Task: estimate the HSE06@PBE result for Zn2MgS2Se (P3m1, no. 156).
Answer: computed band gap 2.7 eV

Task: estimate the SevenNet-l3i5 (machine-learned potential) result for the Pt-Cu compound PtCu4 (Immm, no. 71).
Answer: volume 13 Å³/atom

Q: What does PET-MAD-S 1.6 (machine-learned potential) give for ZrTiO4 (Cmmm) (+1.6% biaxial strain in the (100) plane)?
A: The volume is 12 Å³/atom.

Task: estimate the PW91 result for Fe2OSe (R-3m) (remark: not the ground state).
Answer: density of states within about 0.2 eV of the Fermi level 0.851 states/eV per atom, mean Fermi velocity 2.323 10⁵ m/s, spin polarisation near the Fermi level -39.86 % and largest spin moment on one atom 2.906 μB

Q: What does PBEsol give for ordered Ta0.5Nb0.5N (Cm, no. 8) (uniaxial strain ∥ [001]: +1.2%)?
A: The density of states within about 0.4 eV of the Fermi level is 0.133 states/eV per atom, the energy relative to the unstrained cell is 2.183 meV/atom and the uniaxial stress, positive in tension is 5.196 GPa.

Q: What does PBE give for SnHgZnTe3 (tin mercury zinc telluride) (P3m1, no. 156)?
A: The volume is 37 Å³/atom.

Task: estimate the PET-OMat-S (machine-learned potential) result for HfTaTi2Si4 (hafnium tantalum titanium silicide) (Pmm2, no. 25).
Answer: energy of formation -0.4 eV/atom

Task: estimate the rigid-ion Morse (force field) result for ZrTi3O8 (Cm) (+3% uniaxial strain along [100]).
Answer: volume 12 Å³/atom

Task: estimate the EAM (force field) result for W3Ta5 (Cmm2).
Answer: lowest optical phonon at the zone centre (negative if imaginary) 32.70 cm⁻¹

Q: What does PBE give for ordered W0.5Mo0.5N (Pmm2, no. 25)?
A: The volume is 10 Å³/atom.

Q: What does HSE06@PBE give for ordered Sn0.25Ge0.75Te (Cm, no. 8)?
A: The computed band gap is 0.4 eV.

Task: estimate the PBEsol result for PbSi3CGe3 (Pmm2, no. 25).
Answer: energy of formation 0.3 eV/atom

Q: What does PBE+D3(BJ) give for PbZnSnS4 (lead zinc tin sulfide) (R3m, no. 160)?
A: The volume is 25 Å³/atom.

Q: What does PBEsol give for WMo2N3 (tungsten molybdenum nitride) (P-3m1, no. 164) (-0.8% equibiaxial strain in (0001))?
A: The lattice constant a is 2.810 Å, the lattice constant c is 17.12 Å, the density is 11.85 g/cm³, the mean distance to the nearest neighbour is 2.155 Å, the shortest distance from Mo to its first shell of neighbours is 2.149 Å and the longest distance from Mo to its first shell of neighbours is 2.174 Å.

Task: estimate the PBE result for rutile SnO2 ([100], [001] shear strain component = +0.75%).
Answer: computed band gap 0.7 eV
Measurements on unstrained SnO2 (rutile, P42/mnm) find a band gap of 3.5 eV.

Task: estimate the PBE result for Al3PAs2 (I-4m2, no. 119).
Answer: lowest optical phonon at the zone centre (negative if imaginary) 92.20 cm⁻¹ and mean electronic relative permittivity 9.064

Q: What does r²SCAN give for η-Hf3N2 (uniaxial strain ∥ [0001]: +2%)?
A: The density of states within about 0.2 eV of the Fermi level is 0.269 states/eV per atom, the energy relative to the unstrained cell is 5.721 meV/atom and the uniaxial stress, positive in tension is 6.955 GPa.

Task: estimate the MACE-MPA-0 (machine-learned potential) result for ordered PbS0.25Se0.5Te0.25 (Cm, no. 8).
Answer: volume 31 Å³/atom

Q: What does MACE-MPA-0 (machine-learned potential) give for ordered Ga0.5Al0.5Bi (P3m1, no. 156)?
A: The elastic constant C44 is 15.69 GPa, the Poisson's ratio (Hill average) is 0.331, the longitudinal speed of sound in a polycrystal is 3.221 km/s, the transverse speed of sound in a polycrystal is 1.619 km/s and the elastic Debye temperature is 168.5 K.

Q: What does PBE give for LiNbO3 (lithium niobium oxide) (P4mm, no. 99) (remark: without LO-TO splitting)?
A: The top optical phonon is 770 cm-1.
In experiments on LiNbO3 (R-3), the highest zone-centre phonon is 738 cm⁻¹ (powder, Raman scattering).

Q: What does PET-OMat-S (machine-learned potential) give for Mn3O4 (manganese oxide) (Fdd2, no. 43) (remark: doubtful)?
A: The volume is 12 Å³/atom.
In the lab, Mn3O4 (I41/amd) shows a volume of 11.16 Å³/atom (diffraction).

Q: What does GW (G0W0@LDA) give for Mg2Ag2CS (P4mm, no. 99)?
A: The computed band gap is 0.7 eV.

Task: estimate the PBEsol result for Al3As2Sb (I-4m2, no. 119).
Answer: volume 25 Å³/atom

Task: estimate the SevenNet-l3i5 (machine-learned potential) result for TaSbO5 (Cmcm).
Answer: volume 19 Å³/atom